First-principles data

BaPdCdGa (R3m, No. 160), uniaxial strain ε = -2% along [0001]
functional: GGA-PBEsol
volume: 25.3 Å³/atom

fluorite-type lutetium dihydride (Fm3̄m, No. 225)
functional: r²SCAN
volume: 10.4 Å³/atom
measured: volume 10.62 Å³/atom (diffraction)

paraelectric barium monoaluminate
functional: PBEsol+D3(BJ)
volume: 14.6 Å³/atom
measured: volume 14.88 Å³/atom (diffraction)

InB₃N₃As (R3m, No. 160)
functional: BEEF-vdW
volume: 10.5 Å³/atom

La₃ScO (Pm3̄m, No. 221)
functional: r2SCAN+SOC
volume: 26.9 Å³/atom

RbAlC₂O₆ (R3̄, No. 148)
functional: GGA-PBEsol
volume: 12.1 Å³/atom

Fe₃Pb (P6₃/mmc, No. 194)
functional: MACE-MPA-0 (machine-learned potential)
volume: 15.6 Å³/atom

LiInGe₂O₆ (R3, No. 146)
functional: r2SCAN+rVV10
volume: 9.7 Å³/atom

Mg₂AgAlSe₄ (I4̄2m, No. 121)
functional: HISS
volume: 25.4 Å³/atom

yttrium sulfide fluoride (YSF) (Pnma, No. 62), under biaxial strain of -3% in the (001) plane
functional: GGA-PBEsol
volume: 19.1 Å³/atom
measured: unstrained YSF (P63/mmc): volume 19.75 Å³/atom (diffraction)

Mg₅CdZn₄Sn₂ (I4/mmm, No. 139), under biaxial strain of +1.6% in the (001) plane
functional: HSE
volume: 20.4 Å³/atom

Sn₂TeS₆ (P3̄1m, No. 162)
functional: LDA
volume: 22.2 Å³/atom

RbYS₂ (P6₃/mmc, No. 194), under biaxial strain of +2.25% in the (101̄0) plane
functional: LDA
volume: 26.2 Å³/atom
measured: unstrained RbYS2 (R-3m): volume 26.95 Å³/atom (302 K, diffraction)

LaMn₂AlGaGe (P4mm, No. 99)
functional: LDA
volume: 17.4 Å³/atom

silicon ditelluride (SiTe₂) (I4̄2d, No. 122), uniaxial strain ε = +0.8% along [001]
functional: r²SCAN
volume: 34.6 Å³/atom

orthorhombic silicon disulfide, uniaxial strain ε = +1.5% along [100]
functional: HSE06+D3
volume: 26.3 Å³/atom
measured: unstrained SiS2 (Ibam): volume 24.96 Å³/atom (diffraction)

Zr₄NiCu₃ (P4/mmm, No. 123)
functional: HSE
volume: 17.1 Å³/atom

BaCdCu (P6̄m2, No. 187)
functional: r²SCAN
volume: 29.4 Å³/atom

TaNbMo₂C₂ (P3m1, No. 156)
functional: GGA-PBEsol
volume: 13.0 Å³/atom

silver lanthanum molybdate (LaAgMo₂O₈) (I4̄, No. 82), under biaxial strain of -1.5% in the (001) plane
functional: r²SCAN
volume: 13.7 Å³/atom

PbHgSSe (P3m1)
functional: WC
volume: 28.4 Å³/atom

PtAu4 (I4/m)
functional: EAM (force field)
volume: 17.4 Å³/atom

MgZr3O (Pm-3m)
functional: r²SCAN
volume: 18.3 Å³/atom

TaNb₃Pd₄ (I4/mmm, No. 139)
functional: r2SCAN+D3(BJ)-ATM+SOC
volume: 16.0 Å³/atom